Calculated properties

[GGA-PBEsol] CoPdGe2 (P21), (001) surface, 14.6 Å film: density of states N(E) averaged over approximately E_F ± 0.2 eV = 0.563 states/eV per atom
[GGA-PBE] beta-Ag2Te (P2_1/c), (010) facet, film 9.1 angstroms in thickness: surface formation energy = 0.14 J/m^2
[PW91] ZnTiO3 (C2/m): E_f = -2.44 eV atom⁻¹ [measured: ZnTiO3 (R-3): formation enthalpy -309.1 kcal/mol (298 K)]
[GGA-PBEsol] Ga7P4As3 (R3), Zn atom occupying a Ga lattice site (site 1 of 3), substitution level 1/14: unit-cell edge length a = 10.31 Å, unit-cell parameter c = 9.609 Å, avg. dopant–NN distance (4 neighbors) = 2.376 Å, per-atom volume change ΔV/V_0 = -0.335 %
[revTPSS] ordered In0.5Al0.5N (I-42d), Pb atom occupying an In lattice site, biaxially strained by +1.2% in the ordered crystal's own (001) plane, 1 out of 8 (remark: doubtful: it includes the strain energy of another functional's geometry): ΔE_sub = 1.97 eV
[DFT-LDA] fcc Ni, (001) facet, film 5.2 angstroms in thickness (remark: doubtful: it includes the strain energy of another functional's geometry): surface formation energy = 2.93 J/m^2 [measured: Ni (Fm-3m): mean surface energy 2.385 J/m² (high temperature, printed temperature unit doubtful)]
[PBE+D3(BJ)] ordered In0.5Ga0.5S (R3m), two-dimensional structure, 1-layer: average nearest-neighbour interatomic distance = 2.447 Å, thickness between the outermost atoms = 4.951 Å, unit-cell edge length a = 3.725 Å
[HSE06@PBE] ZnPb3O4 (P4mm), In atom occupying a Pb lattice site (site 3 of 3), 16.7% In doping: M_tot per cell = 1 μ_B, max. atomic spin moment m_s = 0.171 μ_B
[GGA-PBE] InGaAlAs3 (P3m1): lowest q = 0 optical phonon frequency ν_opt (minus sign if imaginary) = 43.81 cm-1
[GGA-PBEsol] TaNbN (P4/nmm), (100) facet, film 7.8 angstroms in thickness: surface formation energy = 2.67 J/m^2
[r²SCAN] TaWCN (Pmm2), Bi atom occupying a Ta lattice site, 12.5% Bi doping: unit-cell edge length a = 2.886 Å, cell parameter along the b axis = 2.961 Å, unit-cell parameter c = 5.108 Å, avg. dopant–NN distance (6 neighbors) = 2.407 Å, per-atom volume change ΔV/V_0 = 2.349 %
[GGA-PBEsol] Pb2LaNbS5O (Pmm2) (remark: doubtful): direction-averaged hole mass m_h (harmonic mean) = 0.504 m₀
[GGA-PBE] C15 CaAl2 (Fd-3m): density of states N(E) averaged over approximately E_F ± 0.4 eV = 0.519 states/eV per atom
[GGA-PBEsol] HfSnO4, (010) film, about 7 Å thick ({100} on the underlying tetragonal axes), with Se for the outermost O: electron affinity (EA) = 5.25 eV
[GGA-PBEsol] HfSn2, (0001) surface slab, thickness ≈ 13 Å: unit-cell edge length a = 5.467 Å, cell parameter along the b axis = 9.469 Å, average nearest-neighbour interatomic distance = 2.952 Å, thickness between the outermost atoms = 10.37 Å
[GGA-PBEsol] NiSi (Pmmn), (001) facet, film 14.0 angstroms in thickness: surface formation energy = 2.15 J/m^2
[r²SCAN] LaRh2As2 (P4/nmm), (100) surface, 8.7 Å film: calculated E_gap = 0.00 eV [measured: bulk LaRh2As2 (tetragonal CaBe2Ge2-type, P4/nmm): band gap 0 eV (metallic, no gap)]
[GGA-PBE] LaCeB4C4 (P4/m): D_calc = 5.471 g/cm3, average nearest-neighbour interatomic distance = 1.787 Å, unit-cell edge length a = 5.390 Å, unit-cell parameter c = 3.869 Å, mean interatomic distance between cerium and its 16 nearest neighbouring atoms = 2.814 Å, mean interatomic distance between lanthanum and its 16 nearest neighbouring atoms = 2.832 Å
[GGA-PBEsol] ordered Ca3Si0.5Ge0.5O (Imm2): excess enthalpy over a mechanical mixture of Imma Ca3SiO and Imma Ca3GeO = 0.032 meV/atom
[B3LYP] ordered Ge0.5Si0.5O2 (P-42_1m), neutral Si-on-Ge antisite defect, 24 atoms per supercell: calculated max. energy gap near E_F = 5.294 eV, calculated energy gap between occupied and unoccupied states = 5.294 eV
[GGA-PBEsol] Si5C2Ge3 (I-4m2), (100) surface, 5.4 Å film: vacuum work function = 4.92 eV
[MACE-MPA-0 (machine-learned potential)] Ba2SnO4 (I4/mmm): volume = 17.0 Å³ per atom [measured: volume 16.17 Å³/atom (diffraction)]
[GGA-PBE] BaZrO2 (R3m), (11-20) facet, film 7.5 angstroms in thickness: average nearest-neighbour interatomic distance = 2.133 Å, film thickness t from the outermost nuclear positions = 6.536 Å, shortest interatomic distance = 1.932 Å
[r²SCAN] Hf2CoCuGe2 (R3m), (11-20) facet, film 6.2 angstroms in thickness (remark: doubtful: it includes the strain energy of another functional's geometry): surface formation energy = 2.20 J/m^2